Computed values

Crystal, Symmetry, Case, observed, Method, Remark, Result
Y2HfTi3Ir4, "C222, no. 21", -, -, DFT-r2SCAN, -, average bond length from Hf to its 4 closest atoms 2.614 Å
NaIrS2, "P3m1, no. 156", -, -, evGW0@r2SCAN, -, theoretical bandgap energy 1.9 eV
anti-rutile dititanium nitride, -, +0.75% uniaxial deformation along [110], -, BLYP, -, average DOS within approximately ±0.2 eV of the Fermi level 0.506 states/eV per atom
tetragonal iron hemiboride, "I4/mcm, no. 140", -, "band gap = 0 eV (a metal, no gap)", DFT-PBEsol, -, theoretical bandgap energy 0.0 eV
Pb6S5, "C2/m, no. 12", -, -, PET-OMAD-S (machine-learned potential), -, bulk modulus 42 GPa
In3S2, "R-3m, no. 166", -, -, DFT-PBEsol, -, formation energy -0.4 eV per atom
TaWSi2C4, P3m1, -, -, DFT-r2SCAN, without LO-TO splitting, highest-frequency Γ mode without LO–TO splitting 827 1/cm
cubic tin(IV) oxide, "Pa-3, no. 205", +0.5% uniaxial deformation along [111], "unstrained SnO2 (cassiterite, P42/mnm): density = 6.9 g/cm³ (average for mineral)", DFT-HSE06, -, length of lattice vector a 5.091 Å; mass per unit volume 7.588 g/cc; avg. NN distance rNN 2.076 Å; shortest Sn–neighbor distance in the first coordination shell 2.075 Å; distance from Sn to its farthest first-shell neighbor 2.084 Å; mean transverse strain ε_trans -0.135 %
ZnY2Sc, "P4/mmm, no. 123", -, -, DFT-r2SCAN, -, basal-plane ρλ 15.51 10⁻¹⁶ Ω m²; ρλ along the c-axis 19.31 10⁻¹⁶ Ω m²
Ag2Pd2Al3, Imm2, -, -, PET-OMAD-S (machine-learned potential), -, Debye temperature from elastic constants 269.0 K
MnFe2Co3, "P4/mmm, no. 123", -, -, MEAM (force field), without LO-TO splitting, highest-frequency Γ mode without LO–TO splitting 288 1/cm
KSbS2, "C2/c, no. 15", -1.5% uniaxial deformation along [010], unstrained KSbS2 (C2/c): thermal conductivity = 1.58 W/(m K) (300 K), DFT-r2SCAN, -, softest optical mode frequency at q = 0 (negative if unstable) 51.00 1/cm; isotropic average of the lattice thermal conductivity tensor at 300 K 1.460 W/(m·K); average κL at 300 K (isotopically pure) 1.465 W/(m·K)
Zr4CN3, P2/m, -, -, DFT-r2SCAN, -, average DOS within approximately ±0.2 eV of the Fermi level 0.279 states/eV per atom
ordered Si0.625Ge0.375, "P1, no. 1", -, -, optB88-vdW, -, average DOS within approximately ±0.2 eV of the Fermi level 0.097 states/eV per atom
GaAuBi2, "R3m, no. 160", 3 GPa, -, DFT-HSE06, -, softest optical mode frequency at q = 0 (negative if unstable) 22.74 1/cm
LiClF2, "C2/m, no. 12", -, -, DFT-r2SCAN, -, effective mass of electrons 1.18 m0
RbPN2, "I4/mcm, no. 140", -, -, PET-OMat-S+D3(BJ) (machine-learned potential), -, formation energy 0.0 eV per atom
CdZnI3Br, "P1, no. 1", -, -, r2SCAN+D3(BJ), -, effective mass of electrons 0.40 m0
Ga2At3, "I4_1/amd, no. 141", biaxially strained by -1.5% in the (110) plane, -, DFT (LDA), -, strain-induced change in total energy 1.729 meV/atom; average of the two in-plane principal stresses (tension taken as positive) -0.554 GPa
Ti3Co2In3, "P-62m, no. 189", cell parameters taken from Zr3Co2In3, -, DFT (LDA), -, theoretical bandgap energy 0.0 eV
CaY4Se7, "Cm, no. 8", -, -, DFT-r2SCAN, -, V/N 26 Å³ per atom
MgHf2Pt2, "Immm, no. 71", -, -, DFT-PBEsol, -, longitudinal sound velocity vl (polycrystalline) 4.071 km s⁻¹; aggregate shear-wave velocity VS 1.963 km s⁻¹; Debye temperature from elastic constants 249.1 K
ScZrGe2As2, "P4mm, no. 99", -, -, HSE12s, -, average DOS within approximately ±0.4 eV of the Fermi level 0.431 states/eV per atom
MgCd2Zn3S6, "Pmm2, no. 25", -, -, DFT-PBEsol, -, bulk modulus 69 GPa
Au4Se4IBr3, "P1, no. 1", -, -, DFT-PBEsol, -, bulk modulus 19 GPa
CaMg2H6, P4/mmm, -, -, AM05+SOC, -, softest optical mode frequency at q = 0 (negative if unstable) 155.9 1/cm
CsRbNa2TiTe4, "P2, no. 3", -, -, r2SCAN+D3(BJ)-ATM, -, ε∞ (isotropic average) 4.253; long-wavelength refractive index n∞ averaged over polarisation directions 2.062
AgZnAsO4, I-4, -, -, DFT-r2SCAN, -, effective mass of electrons 0.35 m0
KNa3Te2, P-4m2, -, -, r2SCAN+D4, -, theoretical bandgap energy 2.6 eV
KMnSe2, "I-4m2, no. 119", -, -, DFT-PBEsol, without LO-TO splitting, highest-frequency Γ mode without LO–TO splitting 262 1/cm
Cs4Au2PAs, "Amm2, no. 38", -, -, DFT-PBEsol, -, effective mass of electrons 0.38 m0
Ta2V3Mn, "R-3m, no. 166", -, -, AM05, doubtful: it includes the strain energy of another functional's geometry, formation energy -0.2 eV per atom